Compound & Space group & System & Theory & Remark & Result & observed \\
\hline
NaSnSb & P4/nmm & - & DFT (PBEsol) & doubtful & density of states N(E) averaged over approximately E$_{F}$ ± 0.2 eV 0.389 states/eV per atom & - \\
Mg$_{5}$S$_{3}$SeTe & No. 44 & - & DFT (r2SCAN) & - & calculated bandgap 2.36 eV & - \\
SnSi$_{7}$C$_{8}$ & No. 156 & +2.4% biaxial strain parallel to (0001), zero out-of-plane strain & DFT (r2SCAN) & - & electron band mass 0.38 m_e & - \\
NbAs & No. 194 & - & DFT (PBEsol) & without LO-TO splitting & maximum zone-center phonon frequency (no LO-TO splitting) 261 cm^-1 & NbAs (I41md): highest zone-centre phonon = 268 cm⁻¹ (at room temperature, by Raman spectroscopy, on a single crystal) \\
GdPt$_{2}$AgZn$_{2}$ & No. 44 & +2.4% biaxial strain parallel to (001), zero out-of-plane strain & DFT (PBE) & - & mean distance to the closest neighbouring atom 2.739 Å; minimum distance from Zn to its nearest neighbors 2.639 Å; maximum first-shell bond length around zinc 3.323 Å & - \\
SrGd$_{2}$Tl$_{2}$P$_{4}$ & No. 58 & - & PBE+U & - & largest local spin magnetic moment μ$_{spin}$ 6.870 μ_B & - \\
A15 Mo3Ge & Pm-3n & - & DFT (r2SCAN) & doubtful: it includes the strain energy of another functional's geometry & formation energy from the elements -0.14 eV/atom & formation enthalpy = -21 kJ/mol \\
spinel Co$_{2}$SiO$_{4}$ & - & - & PET-OMat-S (machine-learned potential) & - & volume 9.8 Å³ per atom & Co2SiO4 (Pnma): volume = 10.62 Å³/atom (diffraction) \\
SrFe$_{2}$As$_{2}$ & No. 139 & - & DFT (PBEsol) & - & ρ 6.697 g cm⁻³; mean distance to the closest neighbouring atom 2.472 Å; unit cell dimension a 3.923 Å; c-axis length 11.25 Å; average distance from the Sr site to its 16 nearest neighbors 3.326 Å & density = 6.098 g/cm³ (ThCr2Si2 type, single crystal, 250 K, single-crystal x-ray diffraction), a = 3.928, c = 12.392 Å (tetragonal ThCr2Si2-type (122), powder X-ray diffraction) \\
Li$_{4}$NH & No. 88 & +2% biaxial strain parallel to (100), zero out-of-plane strain & revPBE+D3(BJ) & - & electron band mass 0.62 m_e & - \\
MoSe$_{2}$ & - & 2D sheet, with the lattice vectors of MoS$_{2}$ & HSE06@PBE & - & electron affinity (EA) 3.44 eV & - \\
BiSbSe3 & Immm & - & DFT (PBE) & - & density of states N(E) averaged over approximately E$_{F}$ ± 0.2 eV 0.580 states/eV per atom & - \\
Y2Sc2InGa2N7 & Imm2 & -1% biaxial strain in the (010) plane & DFT (r2SCAN) & - & electron band mass 0.73 m_e & - \\
Mg6SiSnGe & Imm2 & - & PET-OMat-S (machine-learned potential) & - & volume 23.2 Å³ per atom & - \\
CdZnTe$_{2}$ & No. 156 & -1.5% uniaxial strain parallel to [11-20] & DFT (PBEsol) & without LO-TO splitting & maximum zone-center phonon frequency (no LO-TO splitting) 177 cm^-1 & - \\
orthorhombic Ca$_{2}$Ge & - & -1.5% biaxial strain parallel to (001), zero out-of-plane strain & PET-MAD-S 1.6+D3(BJ) (machine-learned potential) & - & elastic strain energy 3.398 meV per atom; average of the two in-plane principal stresses (tension taken as positive) -1.387 GPa & - \\
Sb$_{2}$Se$_{2}$Te & - & 2D sheet, biaxial strain ε$_{∥}$ = +1.5% & DFT (r2SCAN) & - & mean distance to the closest neighbouring atom 2.894 Å; distance between the outermost atomic planes 7.039 Å; minimum distance from Se to its nearest neighbors 2.826 Å; maximum first-shell bond length around selenium 2.826 Å & - \\
ZrSnS$_{2}$Se$_{2}$ & - & 2D sheet, biaxial strain ε$_{∥}$ = +2% & DFT (LDA) & - & density of states N(E) averaged over approximately E$_{F}$ ± 0.2 eV 0.148 states/eV per atom & - \\
ScTaO4 & Cmmm & - & WC & - & formation energy from the elements -3.21 eV/atom & - \\
Mg3PAs & Pmm2 & +3% biaxial strain in the (001) plane & DFT (PBEsol) & - & min. optical phonon freq. at Γ (imag. as negative) 101.3 cm^-1 & - \\
Cd$_{5}$ZnS$_{6}$ & No. 146 & - & PET-MAD-S 1.6+D3(BJ) (machine-learned potential) & - & volume 23.9 Å³ per atom & - \\
Mn$_{6}$PbCSn$_{3}$ & No. 194 & - & DFT (PBE) & - & volume 16.1 Å³ per atom & - \\
Co$_{2}$Si & No. 194 & under 6 GPa & DFT (r2SCAN) & - & calculated bandgap 0.00 eV & Co2Si (Pnma) at ambient pressure: band gap = 0 eV (metallic, no gap) \\
MgCd$_{2}$MnS$_{4}$ & No. 6 & - & DFT (r2SCAN) & - & net spin moment 0.62 μ_B/atom & - \\